DFT results

The (100) surface of TlGaTe2 (thallium gallium telluride) [I4/mcm] (8.4 Å film) was studied in r²SCAN, where its E_vac − E_VBM equals 5.7 eV. When Cu (Fm-3m) is measured, the mean surface energy is 1.65 J/m² (solid-vapor). The (311) surface of fcc copper (10.7 Å film) was studied in EAM (force field), where its E_surf equals 1.4 J m-2. The (110) surface of NiCu5 [P4/mmm] (3.6 Å film) was studied in GGA-PBEsol, where its calculated band gap equals 0.0 eV. Within PET-OMat-S (machine-learned potential), the (11-20) surface of MgZr [R-3m] (6.1 Å film) is found to have an E_surf of 1.2 J m-2. Within WC, the (11-20) surface of rhombohedral LaOF [R-3m] (4.0 Å film) is found to have an E_surf of 0.9 J m-2. A two-dimensional crystal of Sb2STe2 [R3m] (1 layer) was studied in LDA, where its calculated band gap equals 0.8 eV. The (11-20) surface of R8 germanium [R-3] (17.5 Å film, hydrogen-capped) was studied in GGA-PBE (remark: doubtful), where its electron work function equals 4.2 eV. Within GGA-PBEsol, a neutral In-on-Sb antisite (site 1 of 2) in In3PSb2 [P3m1] (24-atom cell) is found to have an electronic density of states near the Fermi level (within about 0.4 eV) of 0.182 states/eV per atom. Pd12InPb3 [Im-3m] was studied in r²SCAN, where its mixing enthalpy with respect to Pm-3m Pd3In and Pm-3m Pd3Pb equals 3.759 meV per atom. InGa5As6 [P31m] was studied in GGA-PBEsol, where its calculated E_LUMO − E_HOMO equals 0.190 eV. Germanium at the gallium position (Ge_Ga) (site 4 of 4) in ordered In0.5Ga0.5Se [P3m1] (25% Ge) was studied in PBEsol+D3(BJ) (remark: doubtful), where its total magnetic moment per cell equals 0.078 μ_B and its maximum local spin moment equals 0.012 μ_B. Within GGA-PBE, Al substituting for Sn in NbSnS2 [P63/mmc] (1 in 8) is found to have a ΔE_sub of 0.4 eV. Within r²SCAN, vanadium at the chromium position in Mo3CrN4 [P-3m1] (1 in 4) (remark: doubtful) is found to have an electronic density of states near the Fermi level (within about 0.4 eV) of 0.361 states/eV per atom, a spin polarization ratio near the Fermi energy of -4.77 %, a total magnetic moment per cell of 5.456 μ_B and a maximum local spin moment of 2.167 μ_B. In experiments on WS2 (P63/mmc), the band gap is 2.43 eV (film, 1 layer, UPS and inverse photoemission). Within HSE, a two-dimensional crystal of WS2 (tungsten disulphide) [P63/mmc] (2 layers) is found to have a calculated band gap of 2.0 eV. The (11-20) surface of In4NP3 [R3m] (6.1 Å film) was studied in GGA-PBEsol (remark: doubtful: it includes the strain energy of another functional's geometry), where its E_surf equals 0.7 J m-2. A two-dimensional crystal of Sn2GeSe6 [P-31m] (3 layers) was studied in LDA, where its EA equals 5.8 eV. Ga substituting for Cd (site 2 of 3) in MgCd3Te4 [R3m] (1 in 12) was studied in GGA-PBEsol, where its ΔE_sub equals 0.9 eV. rhombohedral LaGaO3 [R-3c] was studied in GGA-PBE, where its C44 equals 64.86 GPa, its Poisson's ratio (Voigt–Reuss–Hill average) equals 0.297, its longitudinal sound velocity vl (polycrystalline) equals 6.112 km/s, its transverse sound velocity vt of the polycrystalline aggregate equals 3.282 km/s and its ΘD (elastic) equals 474.1 K. The (11-20) surface of YSc [P-6m2] (10.3 Å film) was studied in GGA-PBEsol, where its E_surf equals 1.2 J m-2. A neutral rhodium vacancy (V_Rh) in RhNiAs [P4/nmm] (24-atom cell, from the pure elements) was studied in LDA (remark: doubtful: it includes the strain energy of another functional's geometry), where its defect formation energy equals 1.0 eV. B substituting for C (site 1 of 3) in 6H-SiC [P63mc] (4.17% B) was studied in GGA-PBE, where its cell parameter a equals 3.100 Å, its c-axis length equals 15.27 Å, its ⟨d⟩ from the doped site to its 4 NNs equals 1.957 Å and its change in cell volume per atom equals 0.920 %. Within GGA-PBE, the (11-20) surface of NaYS2 [R-3m] (7.9 Å film) is found to have an E_vac − E_VBM of 5.0 eV. A two-dimensional crystal of InS (indium monosulfide) [P63/mmc] (1 layer) was studied in PET-MAD-S 1.6+D3(BJ) (machine-learned potential), where its E_f equals -0.7 eV per atom. Within PBE+D3(BJ), LaI3 (lanthanum triiodide) [R-3] is found to have an atomic volume of 46 A^3/atom.